{"compound": "NaCl-type SSc", "system": "uniaxial ε_[001] = -2.25%, ε⊥ = 0", "experiment": "unstrained SSc (Fm-3m): band gap 0 eV (a metal, no gap)", "method": "HSE06", "calculated Eg [eV]": 0.00}
{"compound": "In₂O₄Sr", "space_group": "P2₁/m", "method": "SevenNet-0 (machine-learned potential)", "E_form [eV/atom]": -1.96}
{"compound": "B₂FeMn", "space_group": "Amm2", "system": "under biaxial strain of +4.5% in the (001) plane, other dimensions fixed", "method": "LDA", "DOS near EF (about ±0.2 eV) [states/eV per atom]": 0.677, "mean Fermi velocity ⟨vF⟩ [10⁵ m/s]": 2.678, "DOS spin polarization near EF [%]": -26.05, "largest atomic spin magnetic moment [Bohr magnetons]": 1.935}
{"compound": "NbZrTa2Si2", "space_group": "I4mm", "method": "PET-OMAD-S (machine-learned potential)", "mean atomic volume [Å^3/atom]": 17.1}
{"compound": "Br₆MgSn", "space_group": "R3̄", "method": "r2SCAN+D3(BJ)", "ε(0)": 10.7}
{"compound": "KSSe₂Sn", "space_group": "P1̄", "method": "r2SCAN+D3(BJ)", "mean atomic volume [Å^3/atom]": 29.5}
{"compound": "LiO₈", "space_group": "Cm", "system": "shear strain of +4.5% between the [010] and [100] directions", "method": "PBEsol", "remark": "doubtful: the cells may differ in a second way, such as a distortion that only some of them made, so their differences needn't come from the stated change", "DOS near EF (about ±0.2 eV) [states/eV per atom]": 0.290, "strain energy per atom [meV/atom]": 1.728, "shear stress σs [GPa]": 1.170}
{"compound": "BiCdPSi", "space_group": "I2₁2₁2₁", "system": "+1.2% uniaxial strain parallel to [010]", "method": "CAM-B3LYP", "mean atomic volume [Å^3/atom]": 26.9}
{"compound": "AuCdNiSr", "space_group": "R3m", "method": "SevenNet-l3i5 (machine-learned potential)", "mean atomic volume [Å^3/atom]": 23.9}
{"compound": "2H-WTe2", "space_group": "P63/mmc", "method": "r2SCAN+rVV10", "calculated lowest direct bandgap [eV]": 1.075}
{"compound": "As₂Ba₂Sr", "space_group": "P3̄m1", "system": "+1.5% isotropic strain within the (0001) plane", "method": "PBEsol", "frequency of the lowest Γ-point optical mode (negative values denote imaginary frequencies) [cm-1]": 70.24}
{"compound": "Ba2SrZn", "space_group": "P4/mmm", "method": "PET-MAD-S 1.6 (machine-learned potential)", "E_form [eV/atom]": -0.10}
{"compound": "VW2", "space_group": "C2/m", "method": "r2SCAN", "mean atomic volume [Å^3/atom]": 15.0}
{"compound": "MoNZr₂", "space_group": "Immm", "method": "r2SCAN", "DOS near EF (about ±0.2 eV) [states/eV per atom]": 0.680, "mean Fermi velocity ⟨vF⟩ [10⁵ m/s]": 3.011}
{"compound": "SnPdTe3S", "space_group": "Cm", "method": "rVV10", "DOS near EF (about ±0.2 eV) [states/eV per atom]": 0.510}
{"compound": "AsBaF", "space_group": "Cmcm", "system": "-1% isotropic strain within the (001) plane", "method": "r2SCAN", "maximum first-shell F–neighbour separation r_max [Å]": 2.649, "strain perpendicular to the (001) plane [%]": 0.387}
{"compound": "K2ScSbTe2S2", "space_group": "P2/m", "method": "PBEsol", "remark": "doubtful: the cell and its end members may not have kept one structure", "enthalpy of mixing ΔH_mix from the P2/m end members K₂ScSbTe₄ and K₂ScSbS₄ [meV/atom]": 89.33}
{"compound": "Rh₃V", "space_group": "Pm3̄m", "system": "+1.5% uniaxial strain parallel to [111]", "method": "PBEsol", "frequency of the lowest Γ-point optical mode (negative values denote imaginary frequencies) [cm-1]": 104.2}
{"compound": "TaZr", "space_group": "P4/nmm", "system": "in the unit cell of ZrMo", "method": "PBEsol", "basal-plane resistivity scaling figure of merit (ρ0λ) [10⁻¹⁶ Ω m²]": 4.915, "c-axis resistivity–mean free path product [10⁻¹⁶ Ω m²]": 9.021}
{"compound": "CaAl2Se4", "space_group": "I-42m", "method": "PBEsol", "mean atomic volume [Å^3/atom]": 28.0}
{"compound": "CuS₃SnY", "space_group": "P2₁/m", "method": "HSE06", "remark": "without LO-TO splitting", "top zone-centre optical mode [cm-1]": 301}
{"compound": "Ca2Pd3Ga", "space_group": "R-3m", "method": "r2SCAN", "mean atomic volume [Å^3/atom]": 18.7}
{"compound": "NZr₂", "space_group": "P4₂/mnm", "method": "r2SCAN", "bulk modulus K [GPa]": 184}
{"compound": "GaIn₅P₆", "space_group": "P4̄m2", "method": "r2SCAN", "remark": "doubtful", "lattice thermal conductivity at room temperature, averaged over x, y and z [W/mK]": 36.92, "phonon thermal conductivity along the c-axis at room temperature [W/mK]": 29.79, "average κL at room temperature (isotopically pure) [W/mK]": 37.40}